When tetragonal BCuS₂ (space group I4̄2d, #122) is calculated with r²SCANh, the theoretical maximum gap around the Fermi energy is 2.603 eV and the theoretical E_gap (HOMO-LUMO) is 2.603 eV. When it is measured, the optical gap is 3.61 eV (at an unstated temperature, by diffuse reflectance, on a powder). We ran r²SCAN0+SOC on a neutral vacant sulfur site in tetragonal S₂Se₃TeZn₆ (space group P4̄m2, #115) (24-atom host supercell) and found that its theoretical maximum gap around the Fermi energy is 2.939 eV and its theoretical E_gap (HOMO-LUMO) is 2.939 eV. We ran revM06 on monoclinic Cl₆Hg₃S₂Zr (space group P2₁/c, #14) and found that its theoretical maximum gap around the Fermi energy is 5.795 eV and its theoretical E_gap (HOMO-LUMO) is 5.795 eV. We ran CAM-B3LYP on an antimony dopant on a silicon site in trigonal InS₃Si (space group P3̄1m, #162) (substituted fraction x = 1/6) (remark: doubtful) and found that its theoretical maximum gap around the Fermi energy is 2.846 eV. When a sulfur dopant on an oxygen site in cubic KO₃Ta (space group Pm3̄m, #221) (substituted fraction x = 1/24) is calculated with evGW@r²SCAN, the theoretical maximum gap around the Fermi energy is 3.522 eV and the theoretical E_gap (HOMO-LUMO) is 3.522 eV. In the lab, undoped KO3Ta (Pm-3m) shows a band gap of 3.55 eV (295 K, spectroscopic ellipsometry). When a neutral vacant zinc site (site 3 of 3) in orthorhombic CdS₃SeZn₃ (space group Pmm2, #25) (32-atom host supercell) is calculated with r²SCAN (remark: doubtful: the moment doesn't fit the electron count, so bands are partly filled on this k-mesh), the theoretical maximum gap around the Fermi energy is 1.953 eV and the theoretical E_gap (HOMO-LUMO) is 0.000 eV. When a neutral In vacancy in Li2InGaSe4 (space group I-4) (40-atom cell) is calculated with AM05 (remark: doubtful), the theoretical maximum gap around the Fermi energy is 0.680 eV. When trigonal Hf₃S₄Se₂ (space group P31m, #157) is calculated with r²SCAN+D3(BJ), the theoretical maximum gap around the Fermi energy is 1.190 eV and the theoretical E_gap (HOMO-LUMO) is 1.190 eV. When a neutral V-on-Ni antisite in Na2NiVF7 (space group Imma) (44-atom cell) is calculated with HISS (remark: not the ground state), the theoretical maximum gap around the Fermi energy is 2.654 eV, the theoretical E_gap (HOMO-LUMO) is 2.473 eV, the total spin magnetic moment of the cell is 17 μB and the largest atomic spin magnetic moment is 2.411 μB. We ran MGGAC on monoclinic ordered WS₁.₅Te₀.₅ (space group P2/m, #10) and found that its theoretical maximum gap around the Fermi energy is 0.842 eV and its theoretical E_gap (HOMO-LUMO) is 0.842 eV. When tetragonal F₄K₂Pd (space group P4/mmm, #123) is calculated with r²SCAN, the theoretical maximum gap around the Fermi energy is 2.103 eV and the theoretical E_gap (HOMO-LUMO) is 1.770 eV. When a gold dopant on a gallium site in GaN (substituted fraction x = 1/18) is calculated with HSE06, the theoretical maximum gap around the Fermi energy is 1.178 eV, the theoretical E_gap (HOMO-LUMO) is 0.000 eV, the total spin magnetic moment of the cell is 2 μB and the largest atomic spin magnetic moment is 0.544 μB. In experiments on undoped GaN (wurtzite, P63mc), the band gap is 3.5 eV (300 K). We ran DD-RSH-CAM on a rhodium dopant on a selenium site in β-InSe (substituted fraction x = 1/16) and found that its theoretical maximum gap around the Fermi energy is 0.857 eV, its theoretical E_gap (HOMO-LUMO) is 0.236 eV, its total spin magnetic moment of the cell is 1 μB and its largest atomic spin magnetic moment is 0.189 μB. In the lab, undoped InSe (P63/mmc) shows a band gap of 1.27 eV (300 K, optical absorption). When a neutral vacant tin site in orthorhombic Ba₃S₄Sn (space group Pmm2, #25) (32-atom host supercell) is calculated with HSE06, the theoretical maximum gap around the Fermi energy is 2.255 eV and the theoretical E_gap (HOMO-LUMO) is 2.255 eV. When tetragonal BeCu₂GeTe₄ (space group I4̄, #82) is calculated with r²SCAN0, the theoretical maximum gap around the Fermi energy is 1.601 eV and the theoretical E_gap (HOMO-LUMO) is 1.601 eV. We ran r²SCAN on monoclinic Pb₄S₆SeSn₃ (space group Cm, #8) and found that its theoretical maximum gap around the Fermi energy is 0.552 eV and its theoretical E_gap (HOMO-LUMO) is 0.552 eV. When a neutral Se vacancy (next to 3 In and 3 Sb) in a sheet of InSbSe3 (20-atom cell) is calculated with HSEsol, the theoretical maximum gap around the Fermi energy is 0.897 eV and the theoretical E_gap (HOMO-LUMO) is 0.897 eV. We ran HLE16 on VSe (space group Cmcm) and found that its theoretical maximum gap around the Fermi energy is 0.509 eV and its theoretical E_gap (HOMO-LUMO) is 0.509 eV. When a tellurium dopant on a bromine site (site 2 of 2) in monoclinic Br₂ClCs₄H (space group P2/m, #10) (substituted fraction x = 1/8) is calculated with HSE06, the theoretical maximum gap around the Fermi energy is 3.038 eV, the theoretical E_gap (HOMO-LUMO) is 1.001 eV and the total spin magnetic moment of the cell is 1 μB. We ran HSE06 on a hydrogen dopant on an oxygen site (site 3 of 4) in monoclinic GeO₄Sr₂ (space group P2₁/c, #14) (substituted fraction x = 1/16) and found that its theoretical maximum gap around the Fermi energy is 3.019 eV, its theoretical E_gap (HOMO-LUMO) is 1.711 eV, its total spin magnetic moment of the cell is 1 μB and its largest atomic spin magnetic moment is 0.146 μB. We ran LDA on rhombohedral Al₂InN₃ (space group R3, #146) and found that its theoretical maximum gap around the Fermi energy is 2.026 eV and its theoretical E_gap (HOMO-LUMO) is 2.026 eV. When a neutral Cl vacancy in MnN4H8Cl2 (space group C2/m) (45-atom cell) is calculated with rSCAN, the theoretical maximum gap around the Fermi energy is 1.645 eV and the theoretical E_gap (HOMO-LUMO) is 0.646 eV. We ran HISS on Br substituting for O (site 1 of 3) in YCrO4F (space group C2/m) (1 in 16) and found that its theoretical maximum gap around the Fermi energy is 3.675 eV, its theoretical E_gap (HOMO-LUMO) is 3.675 eV, its total spin magnetic moment of the cell is 1 μB and its largest atomic spin magnetic moment is 0.818 μB. When a neutral vacant tellurium site (site 4 of 5) in orthorhombic Cd₄Mg₂SeTe₅ (space group Pmm2, #25) (24-atom host supercell) is calculated with vdW-DF3-opt1, the theoretical maximum gap around the Fermi energy is 1.013 eV and the theoretical E_gap (HOMO-LUMO) is 1.013 eV.